DFT results

SrTa2O6 (Pnma) was studied in r²SCAN, where its lattice constant a equals 11.04 Å, its lattice constant b equals 7.638 Å and its lattice constant c equals 5.625 Å. When it is measured, a = 11.013, b = 7.632, c = 5.621 Å (diffraction, on the paper's own axes).

Ge11Si5 (P1) was studied in r²SCAN, where its lattice constant a equals 3.955 Å, its lattice constant b equals 6.851 Å and its lattice constant c equals 13.12 Å.

Within r²SCAN, a substitutional P impurity at the N site (PN) (site 2 of 2) in Ta5CN4 (P-6m2) (1 in every 16 substituted) is found to have a lattice constant a of 2.981 Å, a lattice constant c of 14.50 Å, a mean distance from the doped site to its 6 nearest neighbours of 2.344 Å and a change in volume per atom of 2.416 %.

Zn2Hg3Se5 (Cm) was studied in r²SCAN, where its lattice constant a equals 7.283 Å, its lattice constant b equals 4.206 Å and its lattice constant c equals 17.62 Å.

Zr2NiP2 (P63/mmc) was studied in r²SCAN, where its lattice constant a equals 3.753 Å, its lattice constant c equals 13.16 Å, its density equals 6.271 g/cm³, its mean distance to the nearest neighbour equals 2.431 Å and its shortest distance between two atoms equals 2.167 Å. Measurements on Zr2NiP2 (P63/mmc) find a = 3.772, c = 12.886 Å (hexagonal Zr2NiP2 type, 300 K, powder XRD).

A substitutional Cl impurity at the F site (Cl_F) (site 3 of 4) in VNaF4 (P2_1/c) (1 in every 32 substituted) was studied in r²SCAN, where its lattice constant a equals 7.899 Å, its lattice constant b equals 5.287 Å, its lattice constant c equals 7.696 Å, its mean distance from the doped site to its 2 nearest neighbours equals 2.344 Å and its change in volume per atom equals 2.993 %.

Within GGA-PBEsol, a (001) surface slab of CaLiAs (around 8 Å in thickness) is found to have a lattice constant a of 4.271 Å, a lattice constant b of 7.156 Å, a mean distance to the nearest neighbour of 2.641 Å and a height between the outermost atoms of 6.602 Å.

Within r²SCAN, BaVSn2F8 (P-1) is found to have a lattice constant a of 4.908 Å, a lattice constant b of 5.522 Å, a lattice constant c of 7.268 Å, a density of 4.907 g/cm³, a mean distance to the nearest neighbour of 2.143 Å and a shortest distance between two atoms of 2.071 Å.

Within r²SCAN, a substitutional Au impurity at the Ni site (AuNi) (14-fold site) in dinickel germanide (P6_3/mmc) (1 in every 24 substituted) is found to have a lattice constant a of 4.002 Å, a lattice constant c of 5.084 Å, a mean distance from the doped site to its 14 nearest neighbours of 2.681 Å and a change in volume per atom of 2.167 %.

Within r²SCAN, a substitutional Mn impurity at the Fe site (MnFe) in Al2Rh3Fe (P4/mmm) (1 in every 4 substituted) is found to have a lattice constant a of 2.985 Å, a lattice constant c of 8.976 Å, a mean distance from the doped site to its 8 nearest neighbours of 2.619 Å and a change in volume per atom of 0.472 %.

Within r²SCAN, CaSrSi (F-43m) is found to have a lattice constant a of 7.407 Å.

A substitutional Ge impurity at the Cr site (GeCr) in L12 Pt3Cr (1 in every 8 substituted) was studied in r²SCAN, where its lattice constant a equals 3.901 Å, its mean distance from the doped site to its 12 nearest neighbours equals 2.767 Å and its change in volume per atom equals 0.519 %.

Within r²SCAN, a substitutional Sb impurity at the W site (SbW) (11-fold site) in Al4W (Cm) (1 in every 6 substituted) is found to have a lattice constant a of 5.334 Å, a lattice constant b of 17.79 Å, a lattice constant c of 5.261 Å, a mean distance from the doped site to its 11 nearest neighbours of 2.952 Å and a change in volume per atom of 3.358 %.

Cu substituting for Ni in NiTiO3 (R3c) (1 in 8) was studied in r²SCAN (remark: not the ground state; doubtful), where its lattice constant a equals 5.011 Å, its lattice constant c equals 13.81 Å, its mean distance from the doped site to its 6 nearest neighbours equals 2.082 Å and its change in volume per atom equals 0.149 %.

Al5RhRu4 (P4/m) was studied in r²SCAN, where its lattice constant a equals 6.673 Å, its lattice constant c equals 2.973 Å, its density equals 8.053 g/cm³, its mean distance to the nearest neighbour equals 2.577 Å and its shortest distance between two atoms equals 2.574 Å.

Mo3MnGa2C2 (P3m1) was studied in r²SCAN, where its lattice constant a equals 3.024 Å and its lattice constant c equals 12.93 Å.